formula & symmetry & method & volume per atom [A^3/atom] & lab value \\
\hline
InGaS3 & R3c & MACE-MPA-0 (machine-learned potential) & 20.8 & - \\
ordered Cu$_2$Ge$_{0.5}$Si$_{0.5}$O$_4$ & I$\bar{4}$, No. 82 & MACE-MPA-0 (machine-learned potential) & 12.0 & - \\
R8 silicon & - & SCC-DFTB (tight binding) & 18.2 & Si (Fd-3m): volume 20.02 Å³/atom (298 K, diffraction) \\
ThCdSe3 & Cmcm & SevenNet-l3i5 (machine-learned potential) & 26.4 & - \\